First-principles data

When CrGeO4 (space group I4_1md) is calculated with a learned potential, at 300 K with vibrations, on a structure that the potential relaxed and DFT didn't, the volume at room temperature from a machine-learned potential including vibrational effects is 9.33 Å3/atom.
We ran a learned potential, at 300 K with vibrations, on a structure that the potential relaxed and DFT didn't on BaMn2O(PO4)2 (space group C2) and found that its volume at room temperature from a machine-learned potential including vibrational effects is 13.08 Å3/atom.
We ran a learned potential, at 300 K with vibrations, on a structure that the potential relaxed and DFT didn't on MnNi3 (space group Pm-3m) and found that its volume at room temperature from a machine-learned potential including vibrational effects is 11.43 Å3/atom. As measured, it has a volume of 11.60 Å³/atom (diffraction).
We ran a learned potential, at 300 K with vibrations, on a structure that the potential relaxed and DFT didn't on La3FeO6 (space group Cmc21) and found that its volume at room temperature from a machine-learned potential including vibrational effects is 15.82 Å3/atom.